Computed values

TlOH (Pnma) / HSE06+D3 / calculated band gap: 2.54 eV
Ca2PtAuAs2 (P-6m2, hexagonal) / r2SCAN+rVV10, from the Fermi surface / direction-averaged plasma frequency: 4.02 eV
LuCuSe2 (P3m1, trigonal) / r2SCAN, averaged at 300 K / average hole effective mass: 0.737 m_e
beta-Li3TaO4 / DFT (r2SCAN) / net magnetic moment μ: 0.00 Bohr magnetons per atom
KScO2 (R-3m, rhombohedral) / G₀W₀@r2SCAN / lowest direct QP gap from one-shot GW starting from r2SCAN: 6.85 eV / difference between the direct and fundamental band gaps (G0W0 from r2SCAN): 0.55 eV
ThIr3B2 (P6/mmm, hexagonal) / DFT (r2SCAN) / volume: 13.9 Å³/atom [experiment: volume = 13.84 Å³/atom (diffraction)]
NaHg (Cmmm, orthorhombic) / DFT (r2SCAN) / density: 7.39 g/cm3 / formation energy with respect to competing phases: -17 meV/atom / E_coh: 1.03 eV atom⁻¹ / total DOS at the Fermi energy: 0.36 per eV per atom
Ba2Cd (I4/mmm, tetragonal) / linear response in PBEsol / electron-phonon mass enhancement parameter λ: 0.44
LiSrBiTe (I4/mmm, tetragonal) / r2SCAN+rVV10 / volume: 29.4 Å³/atom
V3Mo3P2 (I222, orthorhombic) / r2SCAN, from the Fermi surface / direction-averaged plasma frequency: 1.85 eV
BiSI (Pmmn) / HSE06+D3 / volume: 32.8 Å³/atom [experiment: BiSI (Pnma): volume = 29.62 Å³/atom (diffraction)]
BaGaSnH (P3m1, trigonal) / hybrid DFT (HSE06) / calculated minimum direct band gap: 0.82 eV / density: 5.62 g/cm3 / formation energy with respect to competing phases: -21 meV/atom
Ra2SrCl6 (P-3m1) / r2SCAN+rVV10 / net magnetic moment μ: 0.00 Bohr magnetons per atom
KTa(BO3)2 (R-3, rhombohedral), temperature: 300 / Boltzmann equation in PET-MAD, on a structure that the potential relaxed and DFT didn't / coherence fraction κC/κL at 300 K (MLIP, BTE): 12 % / relative weight of the four-phonon channel in the scattering of phonons that carry heat, from MLIP-based Boltzmann transport at 300 K: 14 % / cutoff MFP giving half of the total lattice thermal conductivity at 300 K by the BTE with a machine-learned force field: 9.2 nm
Ba(BH4)I (R3m, rhombohedral) / DFT (r2SCAN) / density: 3.61 g/cm3 / formation energy with respect to competing phases: -5 meV/atom / E_coh: 3.51 eV atom⁻¹
Tm3ScTe6 (Fdd2, orthorhombic) / DFT (r2SCAN) / optical dielectric constant: 8.71 / frequency of the lowest-lying optical mode: 34 1/cm / highest zone-centre vibrational frequency including the LO shift: 221 1/cm / refractive index for light polarised along the slowest principal axis: 3.00 / largest principal Born effective charge of Sc: 4.67 e